DFT results

CdHgBe2S4 (No. 156) (+0.75% uniaxial deformation along [0001]) was studied in DFT-PBEsol, where its frequency of the lowest Γ-point optical mode (negative values denote imaginary frequencies) equals 24.96 cm⁻¹.
Within MACE-MPA-0 (machine-learned potential), LaBiAl2O6 (No. 44) is found to have a formation energy per atom of -2.83 eV/atom.
PbHgSeTe (No. 160) was studied in PET-OMat-S (machine-learned potential) (remark: without LO-TO splitting), where its highest-frequency Γ mode without LO–TO splitting equals 123 cm⁻¹.
NbWSSe3 (No. 156) was studied in GFN1-xTB (tight binding) (remark: without LO-TO splitting), where its highest-frequency Γ mode without LO–TO splitting equals 402 cm⁻¹.
Within PBE0@PBE, berlinite (AlPO4) (No. 152) (-1.5% uniaxial deformation along [11-20]) is found to have a calculated direct band gap of 8.504 eV.
Ga4AlSb5 (No. 119) was studied in MACE-MPA-0+D3(BJ) (machine-learned potential) (remark: without LO-TO splitting), where its highest-frequency Γ mode without LO–TO splitting equals 305 cm⁻¹.
Within DFT-PBEsol, BaCa2F6 (No. 164) is found to have a polycrystalline shear modulus in the Voigt-Reuss-Hill approximation of 29.23 GPa, an E_VRH of 77.51 GPa, an elastic stiffness c11 of 103.5 GPa, an elastic stiffness c12 of 58.04 GPa and an elastic stiffness c13 of 56.04 GPa.
Within DFT-PBE, cubic BaZrO3 is found to have a volume per atom of 15.1 Å³ per atom. In the lab, it shows a volume of 14.73 Å³/atom (diffraction).
TiSn2S3Se3 (No. 156) was studied in r²SCAN+rVV10, where its electron band mass equals 0.79 m0.
TiSiO4 (No. 216) was studied in DFT-PBEsol, where its bulk modulus equals 116 GPa.
Li2VNbO6 (No. 146) was studied in WC, where its volume per atom equals 10.1 Å³ per atom.
Within rigid-ion Morse (force field), SnGeSi2O8 (No. 143) is found to have a volume per atom of 19.9 Å³ per atom.
Within WC, matlockite PbFCl (remark: doubtful) is found to have a hole effective mass (harmonic mean over directions) of 0.957 m0.
KPbBr3 (No. 221) (P = 2 GPa) was studied in PBE+D3(BJ), where its volume per atom equals 37.5 Å³ per atom.
AuCdGe8 (No. 65) was studied in DFT-PBEsol, where its volume per atom equals 20.5 Å³ per atom.
Within RPBE, RbCdF3 (Pm-3m) (-1.5% biaxial strain in the (110) plane) is found to have a strain energy per atom of 2.475 meV/atom and a mean in-plane stress σ_∥ (positive = tensile) of -1.205 GPa.
Within PET-OMAD-S (machine-learned potential), CaMg2AsBi (No. 156) is found to have a volume per atom of 26.1 Å³ per atom.
Within DFT-PBEsol, SiGe (Cc) (-2% biaxial strain in the (010) plane) is found to have a mean in-plane stress σ_∥ (positive = tensile) of -3.786 GPa.
TiAl3-type TaGa3 was studied in PET-OMAD-S (machine-learned potential) (remark: without LO-TO splitting), where its highest-frequency Γ mode without LO–TO splitting equals 218 cm⁻¹.
Within DFT (r2SCAN), La2GeSiO7 (No. 8) is found to have an ε(0) of 11.3.
Within GFN1-xTB (tight binding), TiC (No. 160) (remark: doubtful: it relaxed to a cell whose proportions differ from the given one's by over 8%) is found to have a volume per atom of 12.6 Å³ per atom. Measurements on TiC (Fm-3m) find a volume of 10.13 Å³/atom (diffraction).
Within DFT-PBEsol, Ti4CN3 (No. 47) is found to have a longest Ti bond length in the first coordination shell of 2.126 Å.
AlGaO3 (No. 161) was studied in optB88-vdW, where its volume per atom equals 9.4 Å³ per atom.
Within PET-MAD-S 1.6 (machine-learned potential), Pd2Pb3 (No. 164) is found to have a bulk modulus of 67 GPa.
Within DFT-PBE, a two-dimensional (2D) nanosheet of Ti2S3Se is found to have a calculated E_gap of 0.48 eV.
Within DFT-PBEsol, a two-dimensional (2D) nanosheet of ZnGeCl6 is found to have an E_vac − E_CBM of 4.98 eV.
MoSSe (No. 156) was studied in r²SCAN+D3(BJ), where its calculated E_gap equals 0.49 eV. As measured, MoSSe (P3m1) has a band gap of 1.96 eV (film, 1 layer, 13 K, scanning tunnelling spectroscopy).
Within HSE06@PBE, Si2As2O (No. 36) is found to have a calculated E_gap of 1.84 eV.
khatyrkite (Al2Cu) was studied in DFT (LDA), where its DOS near E_F (about ±0.2 eV) equals 0.327 states/eV per atom and its structural energy difference relative to the C2/m form equals -102.5 meV/atom.
Within PET-OMat-S+D3(BJ) (machine-learned potential), Mg4SSeTe2 (No. 111) (remark: without LO-TO splitting) is found to have a highest-frequency Γ mode without LO–TO splitting of 310 cm⁻¹.
Ge2HfTiO6 (Pmm2) was studied in DFT-PBE, where its volume per atom equals 13.5 Å³ per atom.
PdFe3 (No. 225) was studied in DFT-PBEsol, where its volume per atom equals 12.4 Å³ per atom. When PdFe3 (Pm-3m) is measured, the volume is 13.91 Å³/atom (diffraction).